As measured, Co5La (P6/mmm) has a volume of 14.96 Å³/atom (diffraction). With SevenNet-l3i5 (machine-learned potential), we obtain for CaCu5-type Co5La a volume per atom of 14.5 Å³ per atom.
With DFT-PBE, we obtain for Ga2In2PSbAs2 [No. 5] (at a pressure of 4 GPa) a volume per atom of 25.5 Å³ per atom.
Calculations on Ga2Co6Mn3Sb [No. 164] with DFT-PBE yield a volume per atom of 12.3 Å³ per atom.
Experimentally, PtPb4 (P4/nbm) has a volume of 26.55 Å³/atom (diffraction). Calculations on PtPb4 [Ccce] with DFT-PBEsol yield a volume per atom of 26.8 Å³ per atom.
In experiments on LiHS (Ama2), the volume is 15.90 Å³/atom (diffraction). With DFT-PBE, we obtain for LiHS (lithium hydrogen sulfide) [No. 54] a volume per atom of 16.0 Å³ per atom.
Experiment gives TeO2 (P43212) a volume of 14.70 Å³/atom (diffraction). Calculations on paratellurite (tellurium dioxide) with PET-OMat-S (machine-learned potential) yield a volume per atom of 15.8 Å³ per atom.
In experiments on unstrained ZnY (Pm-3m), the volume is 22.56 Å³/atom (diffraction). With DFT (LDA), we obtain for CsCl-type ZnY ((111) plane strained biaxially by -2%) a volume per atom of 20.4 Å³ per atom.
Calculations on Ta2PAsO10 [No. 6] (at a pressure of 10 GPa) with DFT-PBE yield a volume per atom of 11.9 Å³ per atom.